W2RuCo3 (R-3m), on the lattice of Nb2RuCo3 / r2SCAN / RI at 193 nm: 1.175 / k (193 nm): 2.500
C18H18Cl2N2O2 (P-1) / B3PW91 / computed direct band gap: 4.366 eV
LiAuH2S2 (Pm) / PET-OMAD-S (machine-learned potential) / V/N: 15 A^3/atom
Mn2Co2Al7 (C2/m) / MACE-MPA-0 (machine-learned potential) / bulk modulus: 117 GPa
ReNi4 (I4/m) / SevenNet-0 (machine-learned potential) (remark: without LO-TO splitting) / highest Γ-point phonon frequency: 237 cm⁻¹
strontium zirconate (SrZrO3) (R3c) / r2SCAN (remark: doubtful) / computed direct band gap: 4.345 eV
Pt5InGe (P4/mmm) / HISS / bulk modulus: 222 GPa
V3SnO8 (P2), +0.75% biaxial strain in the (100) plane / MGGAC / total magnetic moment per atom: 0.2 μB per atom
Y2TaN3O (Immm), at 5 GPa / HSE06 / computed direct band gap: 1.159 eV
Sc2AgLi (Cmcm) / PET-OMat-S (machine-learned potential) / shear modulus (VRH average): 19.70 GPa / Hill-averaged Young's modulus: 52.87 GPa / Voigt-Reuss-Hill Poisson ratio ν_VRH: 0.342 / longitudinal sound velocity vl (polycrystalline): 4.427 km s⁻¹ / transverse wave speed cT in a polycrystalline solid: 2.169 km s⁻¹ / Debye temperature from elastic constants: 265.9 K
Ag7AuIn2Sb (Cm) / r2SCAN / calculated density: 10.40 g cm⁻³ / average distance from each atom to its closest neighbor: 2.921 angstrom / lattice parameter a: 15.28 angstrom / cell length b: 4.144 angstrom / lattice parameter c: 6.844 angstrom / conventional-cell β: 106.2 deg
HfNi4Zn2Ge (P4/mmm) / PBEsol / ΔEf: -0.3 eV per atom
GaAl2As3 (P3m1), +2.4% biaxial strain in the (0001) plane / HSE06 / εzz (z normal to the (0001) plane): -1.049 %
Zr5Al2C3 (R-3m) / r2SCAN / ΔEf: -0.9 eV per atom
3R-tantalum diselenide, at 2 GPa / HSE06+D3(BJ) / computed VBM–CBM gap: 0.0 eV [observed: TaSe2 (R3m) at ambient pressure: band gap = 0 eV (a metal, no gap)]
gadolinium titanate (Gd2Ti2O7) (C2/m) / PBEsol (remark: doubtful) / harmonic mean of the directional hole effective masses: 1.274 m_e
C7H3F2N (P21/m), at 6 GPa / HSE06+D3 / largest H–ligand distance in the first coordination shell: 1.075 angstrom / change in cell volume: -22.22 %
ordered MnNi2Si0.5Ge0.5 (P4/mmm) / SevenNet-0 (machine-learned potential) / shear modulus (VRH average): 35.74 GPa / Hill-averaged Young's modulus: 99.08 GPa / elastic stiffness c11: 183.4 GPa / elastic stiffness c12: 109.5 GPa / elastic stiffness c13: 135.3 GPa / elastic stiffness c33: 183.8 GPa
C2N2S2Se (Pnma), +1.2% biaxial strain in the (001) plane / HISS / computed direct band gap: 3.977 eV / harmonic mean of the directional hole effective masses: 2.088 m_e
Ta5Cr4 (I4/mmm) / PET-OMat-S (machine-learned potential) / softest optical mode frequency at q = 0 (negative if unstable): 86.47 cm⁻¹
Mn2RuC6As6 (P-31m) / WC (remark: not the ground state) / computed VBM–CBM gap: 0.3 eV
Mn2Ir2Co2GaSi (P-4m2), +0.75% biaxial strain in the (001) plane / HSE06 / density of states within about 0.2 eV of the Fermi energy: 0.298 states/eV per atom / spin polarization P close to the Fermi level: -8.87 % / largest local spin magnetic moment μ_spin: 3.901 μ_B / E_strained − E_unstrained: 1.064 meV per atom / average of the two in-plane principal stresses (tension taken as positive): 1.752 GPa
ordered Sn0.5Ge0.5Se (Fd-3m) / PET-OMAD-S (machine-learned potential) / ΔEf: -0.3 eV per atom
indium monofluoride (InF) (Fm-3m) / SCAN / V/N: 20 A^3/atom
Ta15Ru (Pm-3m) / PET-OMAD-S (machine-learned potential) / longitudinal sound velocity vl (polycrystalline): 3.748 km s⁻¹ / transverse wave speed cT in a polycrystalline solid: 1.519 km s⁻¹ / Debye temperature from elastic constants: 197.8 K
CdHg2Te3 (P-3m1) / MACE-MPA-0 (machine-learned potential) (remark: without LO-TO splitting) / highest Γ-point phonon frequency: 82 cm⁻¹
ordered AgGe0.5Si0.5Te2 (Fmm2), +2% uniaxial strain along [001], other dimensions held / PBEsol / density of states within about 0.2 eV of the Fermi energy: 0.066 states/eV per atom / E_strained − E_unstrained: 1.401 meV per atom / uniaxial stress (+ tensile, − compressive): 0.793 GPa
GaBN2 (P-6m2) / r²SCAN+rVV10 (remark: doubtful: two programs disagree under rev-vdW-DF2) / lattice parameter c: 6.747 angstrom
D03-ordered triiron aluminide, +1% biaxial strain in the (111) plane / PET-OMat-S (machine-learned potential) / E_strained − E_unstrained: 2.481 meV per atom / average of the two in-plane principal stresses (tension taken as positive): 3.276 GPa
Pt2Al (Pmma), +3% biaxial strain in the (001) plane / r2SCAN / lattice parameter a: 16.86 angstrom / cell length b: 4.041 angstrom / lattice parameter c: 5.342 angstrom / calculated density: 15.22 g cm⁻³ / average distance from each atom to its closest neighbor: 2.604 angstrom / shortest center-to-vertex distance in the Al coordination polyhedron: 2.556 angstrom [observed: Pt2Al (Pmma): a = 16.297, b = 3.921, c = 5.439 Å (on the paper's own axes)]
Fe3Co3Pt4 (P3m1) / r2SCAN / ΔEf: 0.0 eV per atom
Co3PdTe8 (C2/m) / r2SCAN / V/N: 24 A^3/atom